DFT results

Al3Si in Pm-3m, on the lattice of Al3Ge by DFT (LDA) (remark: doubtful) => density of electronic states g(E) within roughly 0.2 eV on either side of the Fermi level 0.446 states/eV per atom, Fermi velocity averaged over the Fermi surface 10.13 10⁵ m/s
Sc2PdAu in Fm-3m by HSE12s => density of electronic states g(E) within roughly 0.2 eV on either side of the Fermi level 0.537 states/eV per atom, Fermi velocity averaged over the Fermi surface 7.197 10⁵ m/s
Ti2Pt2NiCuAl2 in P-4m2, -3% uniaxial strain along [001] by HSEsol => density of electronic states g(E) within roughly 0.2 eV on either side of the Fermi level 0.378 states/eV per atom, strain energy E_s 1.275 meV per atom, tension-positive uniaxial stress -0.819 GPa
WRu2Cu in Fm-3m by DFT (PBEsol) => density of electronic states g(E) within roughly 0.2 eV on either side of the Fermi level 1.068 states/eV per atom, Fermi velocity averaged over the Fermi surface 3.134 10⁵ m/s, Hill-averaged shear modulus G_H 80.01 GPa, VRH Young's modulus 220.0 GPa, orientationally averaged unscreened plasma frequency 5.358 eV, (ρλ)_avg over directions 6.228 10⁻¹⁶ Ω m²
PdAuSn in I4mm by DFT (PBEsol) => density of electronic states g(E) within roughly 0.2 eV on either side of the Fermi level 0.347 states/eV per atom, Hill-averaged shear modulus G_H 21.25 GPa, VRH Young's modulus 60.53 GPa, elastic tensor component C11 137.4 GPa, elastic tensor component C12 123.5 GPa, elastic tensor component C13 123.5 GPa
Ni3InSn2 in P6/mmm, +3% biaxial strain in the (0001) plane by vdW-DF-cx => density of electronic states g(E) within roughly 0.2 eV on either side of the Fermi level 0.401 states/eV per atom, strain energy E_s 21.45 meV per atom, ⟨σ_∥⟩ (tension positive) 6.027 GPa
W2Ti in Cmmm by hybrid DFT (HSE06) => density of electronic states g(E) within roughly 0.2 eV on either side of the Fermi level 0.899 states/eV per atom
hcp cobalt in P63/mmc, +3% shear strain between [1-100] and [0001] by DFT (LDA) => density of electronic states g(E) within roughly 0.2 eV on either side of the Fermi level 0.825 states/eV per atom, Fermi velocity averaged over the Fermi surface 3.607 10⁵ m/s, spin polarisation near the Fermi level -63.80 %, highest spin moment of any atom 1.606 Bohr magnetons, strain energy E_s 3.408 meV per atom, shear stress 3.551 GPa [experiment: unstrained Co (P63/mmc): ordered moment = 1.71 μB (powder, for Co)]
Na4Zn in I4/mmm by DFT (r2SCAN) (remark: doubtful) => density of electronic states g(E) within roughly 0.2 eV on either side of the Fermi level 0.452 states/eV per atom
Pd4Au3Al in I4/mmm, on the lattice of Pd4Zn3Al by r2SCAN+SOC => density of electronic states g(E) within roughly 0.2 eV on either side of the Fermi level 0.231 states/eV per atom
AsCu3 in Pm-3m, at 3 GPa by LDA (VWN) => density of electronic states g(E) within roughly 0.2 eV on either side of the Fermi level 0.278 states/eV per atom
HfAuZn in P-6m2 by HSE03 => density of electronic states g(E) within roughly 0.2 eV on either side of the Fermi level 0.508 states/eV per atom, Fermi velocity averaged over the Fermi surface 6.067 10⁵ m/s
CuRh3 in I4/mmm by optPBE-vdW => density of electronic states g(E) within roughly 0.2 eV on either side of the Fermi level 1.249 states/eV per atom, Fermi velocity averaged over the Fermi surface 3.021 10⁵ m/s
TiMoS2Te2 in P3m1 by vdW-DF-cx => density of electronic states g(E) within roughly 0.2 eV on either side of the Fermi level 0.439 states/eV per atom
VPdNi2Ge2 in P4mm, at 10 GPa by MS-PBEl => density of electronic states g(E) within roughly 0.2 eV on either side of the Fermi level 0.741 states/eV per atom
Ti4RuPd in P4/mmm, -3% biaxial strain in the (001) plane, other dimensions held by hybrid DFT (HSE06) (remark: doubtful: the average over energy may be far from the value at the Fermi level itself, and can even change the other way) => density of electronic states g(E) within roughly 0.2 eV on either side of the Fermi level 0.503 states/eV per atom
RhPd in P-6m2 by TM => density of electronic states g(E) within roughly 0.2 eV on either side of the Fermi level 2.111 states/eV per atom, Fermi velocity averaged over the Fermi surface 2.561 10⁵ m/s
Nb4GePN2 in P-6m2 by WC => density of electronic states g(E) within roughly 0.2 eV on either side of the Fermi level 0.477 states/eV per atom
SrCa2Ga4 in Immm, +1.2% biaxial strain in the (001) plane by DFT (PBEsol) => density of electronic states g(E) within roughly 0.2 eV on either side of the Fermi level 0.609 states/eV per atom, strain energy E_s 2.168 meV per atom, ⟨σ_∥⟩ (tension positive) 0.973 GPa
Ag2CuSn in P4/mmm by DFT (LDA) => density of electronic states g(E) within roughly 0.2 eV on either side of the Fermi level 0.284 states/eV per atom, Fermi velocity averaged over the Fermi surface 11.36 10⁵ m/s
BaAgZn2Ga in Imm2, at 3 GPa by DFT (r2SCAN) => density of electronic states g(E) within roughly 0.2 eV on either side of the Fermi level 0.410 states/eV per atom
Ni7Cu in Fm-3m by r2SCAN+rVV10 (remark: doubtful) => density of electronic states g(E) within roughly 0.2 eV on either side of the Fermi level 1.083 states/eV per atom
WCoCu in Imm2, on the lattice of WCoPt by hybrid DFT (HSE06) => density of electronic states g(E) within roughly 0.2 eV on either side of the Fermi level 0.495 states/eV per atom, Fermi velocity averaged over the Fermi surface 4.635 10⁵ m/s
LaAuGa6 in P4/mmm, at 5 GPa by optB88-vdW => density of electronic states g(E) within roughly 0.2 eV on either side of the Fermi level 0.276 states/eV per atom
W4CuGa in I422 by r2SCAN-L => density of electronic states g(E) within roughly 0.2 eV on either side of the Fermi level 0.556 states/eV per atom
MgAg2Cu in I4/mmm, -2.4% biaxial strain in the (110) plane by vdW-DF3-opt1 => density of electronic states g(E) within roughly 0.2 eV on either side of the Fermi level 0.290 states/eV per atom, Fermi velocity averaged over the Fermi surface 12.14 10⁵ m/s, strain energy E_s 9.165 meV per atom, ⟨σ_∥⟩ (tension positive) -3.729 GPa
Ba2MgRh in R3m by DFT (r2SCAN) => density of electronic states g(E) within roughly 0.2 eV on either side of the Fermi level 0.900 states/eV per atom, Fermi velocity averaged over the Fermi surface 2.994 10⁵ m/s, orientationally averaged unscreened plasma frequency 2.917 eV, ħω_p,ab 2.922 eV, c-axis Drude plasma frequency 2.908 eV, (ρλ)_avg over directions 21.98 10⁻¹⁶ Ω m²
VRuGe in P-6m2, on the lattice of NbRuGe by PBEsol+SOC => density of electronic states g(E) within roughly 0.2 eV on either side of the Fermi level 0.810 states/eV per atom, Fermi velocity averaged over the Fermi surface 3.629 10⁵ m/s
Zr3MnO in Pm-3m, -3% uniaxial strain along [110], other dimensions held by r2SCAN+rVV10 => density of electronic states g(E) within roughly 0.2 eV on either side of the Fermi level 0.699 states/eV per atom, spin polarisation near the Fermi level -29.40 %, highest spin moment of any atom 4.016 Bohr magnetons, strain energy E_s 11.12 meV per atom, tension-positive uniaxial stress -6.955 GPa
TiTaCr4 in F-43m, +1% biaxial strain in the (110) plane by DFT (PBEsol) => density of electronic states g(E) within roughly 0.2 eV on either side of the Fermi level 0.641 states/eV per atom, strain energy E_s 2.970 meV per atom, ⟨σ_∥⟩ (tension positive) 3.574 GPa
ReMoS3Te in P3m1 by rVV10 => density of electronic states g(E) within roughly 0.2 eV on either side of the Fermi level 0.409 states/eV per atom, Hill-averaged shear modulus G_H 30.04 GPa, VRH Young's modulus 75.80 GPa, elastic tensor component C11 164.8 GPa, elastic tensor component C12 34.35 GPa, elastic tensor component C13 20.92 GPa
hexagonal iron germanide by HSEsol => density of electronic states g(E) within roughly 0.2 eV on either side of the Fermi level 0.316 states/eV per atom, spin polarisation near the Fermi level -10.17 %, highest spin moment of any atom 2.812 Bohr magnetons [experiment: ordered moment = 1.67 μB (hexagonal, for Fe, 4.2 K)]